Simulation summary

At the r2SCAN level, tetragonal C4Cr4Gd (space group No. 87) (remark: doubtful) shows a volume per atom of 11.0 A^3/atom.
At the HSE06 level, rhombohedral BaO3Sn (space group No. 148) (at 20 GPa) shows a volume per atom of 13.7 A^3/atom. In experiments on BaO3Sn (Pm-3m) at ambient pressure, the volume is 13.87 Å³/atom (diffraction).
At the PBEsol level, monoclinic Ag7Ni3 (space group No. 12) shows a volume per atom of 14.7 A^3/atom.
According to r2SCAN, Rb2KCrI6 (space group P-3m1) has a volume per atom of 48.8 A^3/atom.